DFT results

formula & symmetry & system & theory & result & experimental value \\
\hline
rhombohedral B7N5P2 & R3m & (11-20) in-plane biaxial strain of +0.75% & GFN1-xTB (tight binding) & theoretical min. direct gap 1.339 eV & - \\
monoclinic C6H6INO & P21 & 0.5 GPa & RS-DDH & theoretical min. direct gap 5.802 eV & - \\
LuSiO & R-3m & - & HSE & theoretical min. direct gap 1.657 eV; orientationally averaged effective hole mass (harmonic average) 0.617 mₑ & - \\
Mg2SnSiN4 & I-42m & - & DD-r2SCANH & theoretical min. direct gap 3.811 eV & - \\
scheelite WCaO4 & - & - & evGW@r2SCAN & theoretical min. direct gap 7.090 eV; median optical excitation energy 11.74 eV & - \\
monoclinic AlAgSe2O8 & C2/m & 4 GPa & HSE & theoretical min. direct gap 3.929 eV & - \\
rhombohedral MgGeO3 & R3 & (0001)-plane biaxial strain: -3.6%, cell clamped out of plane & HSE & theoretical min. direct gap 5.431 eV; strain energy Es 45.02 meV/atom; mean in-plane stress (negative in compression) -22.30 GPa & unstrained MgGeO3 (Pbca): optical gap = 5.68 eV (polycrystal, 295 K, diffuse reflectance) \\
perovskite NbSrNO2 & - & - & HSE & theoretical min. direct gap 1.418 eV; energy relative to the Ima2 phase 70.23 meV/atom & band gap = 1.8 eV (perovskite, powder, UV-vis diffuse reflectance spectroscopy) \\
monoclinic TaRbP2O8 & C2/m & under uniaxial strain of +0.5% in the [001] direction & HSE & theoretical min. direct gap 5.125 eV & - \\
rhombohedral ordered In0.8Al0.2P0.8As0.2 & R3m & (11-20) in-plane biaxial strain of -1% & mBEEF & theoretical min. direct gap 1.075 eV & - \\
triclinic C8H22N2O20 & P-1 & - & optB86b-vdW & theoretical min. direct gap 3.150 eV & optical gap = 4.01 eV \\
Sn4Se3SC4N4F4 & Pm & +0.75% biaxial strain in the (001) plane & GW (G0W0 from PBEsol) & theoretical min. direct gap 4.181 eV & - \\
triclinic C10H6Br6N2O2 & P-1 & - & evGW0@PBEsol & theoretical min. direct gap 4.109 eV & - \\
monoclinic MgSr2Cl6 & C2/m & - & DD-r2SCANH & theoretical min. direct gap 7.294 eV; median optical excitation energy 12.58 eV & - \\
B3 BeTe & - & (111) in-plane biaxial strain of +0.8% & r²SCAN & theoretical min. direct gap 3.963 eV & unstrained BeTe (F-43m): smallest direct gap = 4.1 eV (298 K) \\
Nb2O5 & Pmma & - & GGA-PBEsol & theoretical min. direct gap 2.034 eV & Nb2O5 (orthorhombic, Pbam): band gap = 3.5 eV \\
tetragonal ordered Hg0.8Zn0.2Se0.2Te0.8 & I-4m2 & (001) in-plane biaxial strain of +2% & HSE & theoretical min. direct gap 0.158 eV & - \\
orthorhombic Zr3SrBa2O9 & Pmm2 & - & SCAN & theoretical min. direct gap 4.050 eV & - \\
double perovskite Ba2YSbO6 & Fm-3m & +4.5% shear strain between [110] and [001] & HSE & theoretical min. direct gap 5.711 eV; orientationally averaged effective hole mass (harmonic average) 1.413 mₑ; strain energy Es 7.110 meV/atom; shear stress 3.394 GPa & - \\
tetragonal SrLi2GeSe4 & I-42m & 2 GPa & AM05 & theoretical min. direct gap 1.405 eV & - \\
tetragonal MgLiAsO4 & I-4 & - & HSEsol & theoretical min. direct gap 6.348 eV; orientationally averaged effective hole mass (harmonic average) 4.049 mₑ & - \\
hafnon (HfSiO4) & - & - & BLYP & theoretical min. direct gap 5.677 eV & - \\
HgCN2 & P21/c & - & HSE & theoretical min. direct gap 3.313 eV & - \\
trigonal ordered Mg0.5Cd0.25Zn0.25S & P3m1 & - & GW (G0W0 from r2SCAN) & theoretical min. direct gap 3.329 eV & - \\